At the GGA-PBEsol level, fergusonite LaNbO4 (C2/c) (at 12 GPa) shows a Voigt–Reuss–Hill shear modulus of 69.95 GPa, a Hill-averaged Young's modulus of 186.6 GPa, a Hill-averaged Poisson ratio of 0.334, a vL (polycrystal) of 6.554 km s⁻¹ and a polycrystalline shear wave velocity of 3.274 km s⁻¹.
At the GGA-PBEsol level, zinc blende ZnO (uniaxial strain ∥ [111]: -1.5%) shows a Voigt–Reuss–Hill shear modulus of 38.18 GPa, a Hill-averaged Young's modulus of 105.6 GPa, an E(ε) − E(0) of 1.618 meV/atom, a stress along the uniaxial loading direction (positive for tension) of -2.378 GPa and a Hill-averaged Poisson ratio of 0.383. In experiments on unstrained ZnO (P63mc), the Young's modulus is 129 GPa (approximate, value used for microwire). In experiments on unstrained ZnO (hexagonal, P63mc), the Poisson's ratio is 0.358 (293 K, polycrystal average from single-crystal data). In experiments on unstrained ZnO (wurtzite, P63mc), the shear modulus is 46 GPa (Voigt average from measured single-crystal stiffnesses).
According to SevenNet-l3i5 (machine-learned potential), HgMgS2 (No. 115) has a Voigt–Reuss–Hill shear modulus of 14.92 GPa, a Hill-averaged Young's modulus of 40.40 GPa, an elastic tensor component C11 of 72.13 GPa, an elastic tensor component C12 of 29.54 GPa, an elastic tensor component C13 of 39.88 GPa and an elastic tensor component C33 of 54.49 GPa.
According to PET-OMAD-S (machine-learned potential), AgBiS2 (silver bismuth sulfide) (No. 166) has a Voigt–Reuss–Hill shear modulus of 19.90 GPa, a Hill-averaged Young's modulus of 54.32 GPa, an elastic tensor component C11 of 103.0 GPa, an elastic tensor component C12 of 55.04 GPa, an elastic tensor component C13 of 52.82 GPa and an elastic tensor component C33 of 79.91 GPa.
According to GGA-PBEsol, BeO (beryllium oxide) (No. 136) ([100], [001] shear strain component = +2.25%) has a Voigt–Reuss–Hill shear modulus of 127.9 GPa, a Hill-averaged Young's modulus of 317.9 GPa, an E(ε) − E(0) of 1.457 meV/atom, a shear component of the stress tensor of 2.902 GPa and a Hill-averaged Poisson ratio of 0.243. When unstrained BeO (P63mc) is measured, the shear modulus is 162 GPa, the Young's modulus is 345 GPa and the Poisson's ratio is 0.201 (isotropic average of measured elastic constants).
At the GGA-PBEsol level, InScN2 (No. 156) shows a Voigt–Reuss–Hill shear modulus of 47.11 GPa, a Hill-averaged Young's modulus of 127.0 GPa, an elastic tensor component C11 of 225.8 GPa, an elastic tensor component C12 of 125.1 GPa and an elastic tensor component C13 of 107.1 GPa.
At the LDA level, Al2AsP (No. 115) shows a Voigt–Reuss–Hill shear modulus of 44.27 GPa, a Hill-averaged Young's modulus of 112.7 GPa, a max. Γ phonon freq. (computed cell) of 420.3 cm^-1, a Hill-averaged Poisson ratio of 0.273, a vL (polycrystal) of 6.722 km s⁻¹ and a polycrystalline shear wave velocity of 3.758 km s⁻¹.
According to SevenNet-l3i5 (machine-learned potential), VInBa2O6 (No. 225) has a Voigt–Reuss–Hill shear modulus of 68.89 GPa, a Hill-averaged Young's modulus of 177.0 GPa, an elastic tensor component C11 of 218.2 GPa, an elastic tensor component C12 of 96.57 GPa, an elastic tensor component C44 of 74.86 GPa and a Hill-averaged Poisson ratio of 0.285.
At the PET-OMAD-S (machine-learned potential) level, TlYS2 (R-3m) shows a Voigt–Reuss–Hill shear modulus of 27.66 GPa, a Hill-averaged Young's modulus of 70.08 GPa, an elastic tensor component C11 of 88.50 GPa, an elastic tensor component C12 of 26.66 GPa, an elastic tensor component C13 of 32.96 GPa and an elastic tensor component C33 of 88.67 GPa.
According to GGA-PBEsol, Mg8Si3Ge (Pm-3m) has a Voigt–Reuss–Hill shear modulus of 43.74 GPa, a Hill-averaged Young's modulus of 103.8 GPa, a max. Γ phonon freq. (computed cell) of 327.2 cm^-1, a mixing enthalpy with respect to Fm-3m Mg2Si and Fm-3m Mg2Ge of 0.059 meV/atom, a Hill-averaged Poisson ratio of 0.187 and a vL (polycrystal) of 7.029 km s⁻¹.
According to GGA-PBEsol, SrHBr (P4/nmm) has a Voigt–Reuss–Hill shear modulus of 22.91 GPa, a Hill-averaged Young's modulus of 57.28 GPa, an elastic tensor component C11 of 73.60 GPa, an elastic tensor component C12 of 23.55 GPa, an elastic tensor component C13 of 28.05 GPa and an elastic tensor component C33 of 45.16 GPa.
According to PET-MAD-S 1.6 (machine-learned potential), TaSiC2 (No. 166) has a Voigt–Reuss–Hill shear modulus of 132.7 GPa, a Hill-averaged Young's modulus of 340.6 GPa, an elastic tensor component C11 of 452.8 GPa, an elastic tensor component C12 of 173.8 GPa, an elastic tensor component C13 of 122.4 GPa and an elastic tensor component C33 of 623.8 GPa.
At the PET-OMAD-S (machine-learned potential) level, LiNa3 (No. 225) shows a Voigt–Reuss–Hill shear modulus of 2.26 GPa, a Hill-averaged Young's modulus of 6.25 GPa, a max. Γ phonon freq. (computed cell) of 184.8 cm^-1, an alloy formation energy referenced to the Im-3m phases of lithium and sodium of 29.98 meV/atom and a Hill-averaged Poisson ratio of 0.385.
At the PET-OMAD-S (machine-learned potential) level, MgGeO2 (R-3m) shows a Voigt–Reuss–Hill shear modulus of 108.0 GPa, a Hill-averaged Young's modulus of 256.2 GPa, an elastic tensor component C11 of 264.4 GPa, an elastic tensor component C12 of 69.21 GPa, an elastic tensor component C13 of 50.88 GPa and an elastic tensor component C33 of 358.4 GPa.
At the PET-OMAD-S (machine-learned potential) level, BeZn2S3 (P3m1) shows a Voigt–Reuss–Hill shear modulus of 39.17 GPa, a Hill-averaged Young's modulus of 101.2 GPa, an elastic tensor component C11 of 137.5 GPa, an elastic tensor component C12 of 53.83 GPa, an elastic tensor component C13 of 46.21 GPa and an elastic tensor component C33 of 162.6 GPa.
According to PET-OMAD-S (machine-learned potential), B2 RhAl (Pm-3m) has a Voigt–Reuss–Hill shear modulus of 99.11 GPa, a Hill-averaged Young's modulus of 253.3 GPa, an elastic tensor component C11 of 299.4 GPa, an elastic tensor component C12 of 135.8 GPa, an elastic tensor component C44 of 112.7 GPa and a max. Γ phonon freq. (computed cell) of 328.7 cm^-1.